DFT results

* InHOSe in P21/m, #11: DFT-HSE06 calculated minimum direct energy gap 1.773 eV
* lutetium fluoride (LuF3) in Pm-3m, #221, -1.2% uniaxial deformation along [001]: DFT-PBEsol calculated minimum direct energy gap 6.033 eV
* BaLuTe2F in P4/mmm: r2SCAN+rVV10 calculated minimum direct energy gap 1.196 eV
* ordered PbMg0.5Zn0.5S2 in Pm, #6, using the Pb2MgZnSe4 cell parameters: DSH (remark: doubtful: a control may not isolate what it is meant to, or may not be quite as described) calculated minimum direct energy gap 3.539 eV
* tin diselenide (SnSe2) in P21/c, #14: DFT (LDA) calculated minimum direct energy gap 1.181 eV; vs measured: SnSe2 (CdI2 type (C6), P-3m1): smallest direct gap 1.62 eV (direct transition, optical absorption)
* Li2CdSiSe4 in I-42m, #121: DFT-r2SCAN calculated minimum direct energy gap 2.458 eV
* KCu3S2 in R-3m, #166: DFT-HSE06 calculated minimum direct energy gap 1.231 eV; vs measured: KCu3S2 (C2/m): band gap 1.46 eV (powder, UV-vis absorption)
* InAl4N2P3 in R3m, #160: DFT-HSE06 calculated minimum direct energy gap 0.618 eV
* KGaBr6 in P1, #1, -1% uniaxial deformation along [001]: DFT-HSE06 calculated minimum direct energy gap 3.460 eV
* gamma-lead tetragermanate, +1.2% uniaxial deformation along [100]: evGW0@PBEsol calculated minimum direct energy gap 5.546 eV
* AlBrI2 in P-1: DFT (LDA) calculated minimum direct energy gap 3.159 eV
* ramsdellite titanium dioxide in Pnma, #62, +1.2% uniaxial deformation along [001]: DFT-PBEsol calculated minimum direct energy gap 2.689 eV; vs measured: unstrained TiO2 (anatase, I41/amd): smallest direct gap 3.5 eV
* Pb4AgAuO6 in Cmcm, at 20 GPa: M08-SO calculated minimum direct energy gap 3.658 eV
* hexachlorobenzene (C6Cl6): BEEF-vdW calculated minimum direct energy gap 3.497 eV
* CuSiAsS in R3m: PBE0 calculated minimum direct energy gap 1.978 eV, median energy of optical excitations 5.914 eV
* NaAgCrO4 in I-4, #82: DFT-PBEsol calculated minimum direct energy gap 1.606 eV
* ScLuO3 in R-3c: DFT-HSE06 calculated minimum direct energy gap 4.696 eV
* Li3BiO4 in P2/c, #13: SOGGA11 calculated minimum direct energy gap 2.537 eV
* Li2Ba2AsBi in P-6m2, #187, using the Li2Ba2SbBi cell parameters: DFT-HSE06 calculated minimum direct energy gap 1.190 eV, harmonic average of the effective mass of holes over crystal directions 0.243 m0
* BaAl4O7 in C2/c, #15, +1.2% uniaxial deformation along [001]: DFT-HSE06 calculated minimum direct energy gap 5.502 eV, elastic strain energy 0.948 meV atom⁻¹, tension-positive uniaxial stress 2.010 GPa
* CBr3F3Ge in C2/m, #12, P = 1 GPa: ωB97X calculated minimum direct energy gap 9.680 eV
* chalcopyrite copper gallium telluride, +1% [110] uniaxial strain, lateral dimensions fixed: GW (G0W0@PBE) calculated minimum direct energy gap 0.902 eV; vs measured: unstrained CuGaTe2 (chalcopyrite, I-42d): band gap 1.24 eV
* In2TiSe3 in P21/m, #11, using the In2HfSe3 cell parameters: DFT-HSE06 calculated minimum direct energy gap 0.463 eV
* scandium tantalate (ScTaO4) in Cmmm, #65, +2% [010] uniaxial strain, lateral dimensions fixed: DFT (LDA) calculated minimum direct energy gap 2.554 eV